Simulation summary

A 2D sheet of hafnium(IV) oxide (isotropic in-plane strain of -1.2%) was studied in PBE, where its CBM depth below vacuum equals 3.11 eV.

Within PBE, NiSi in Pmmn is found to have a softest optical mode frequency at q = 0 (negative if unstable) of 174.9 cm-1.

Within PBEsol, TaBiS₄ in P6̄m2 is found to have a N(E) within ~0.2 eV of EF of 0.735 states/eV per atom.

YBe₂N₂Cl in P6̄m2 (under biaxial strain of +0.8% in the (0001) plane) was studied in PBE, where its total energy per atom referenced to zero strain equals 1.327 meV per atom and its ⟨σ∥⟩ (tension positive) equals 2.584 GPa.

Within r2SCAN, NbSiC₂ in P3m1 (ordered, space group P3m1, 25% unlike pairs) is found to have a N(E) within ~0.4 eV of EF of 0.250 states/eV per atom.

TaTiGe₂ in Pmm2 (under biaxial strain of -1% in the (100) plane) was studied in PBE, where its N(E) within ~0.2 eV of EF equals 0.458 states/eV per atom and its mean Fermi velocity ⟨vF⟩ equals 5.697 10⁵ m/s.

Within PBE, a 2D sheet of BiLiCl₄ is found to have a CBM depth below vacuum of 4.27 eV.

Within PBE0@PBE, NaLi6BiO6 in R-3m is found to have a theoretical energy gap of 3.53 eV.

AlH3 in Pnnm (+2% uniaxial strain along [100]) was studied in PBEsol, where its theoretical Eg^dir equals 3.066 eV. When unstrained AlH3 (R-3c) is measured, the optical gap is 3.72 eV (powder, UV-vis diffuse reflectance absorption edge).

GeSiO4 in P21 (+0.75% shear strain between [001] and [010]) was studied in PBEsol (remark: doubtful), where its mh* (harmonic average over directions) equals 2.717 m₀.

Within LDA, ScGe₂SbTe₅ in P3m1 is found to have a mean atomic volume of 27.6 Å³ per atom.

Within RPBE, Bi₂P₂S₃ in R3̄m is found to have a ΔEf of 0.16 eV/atom.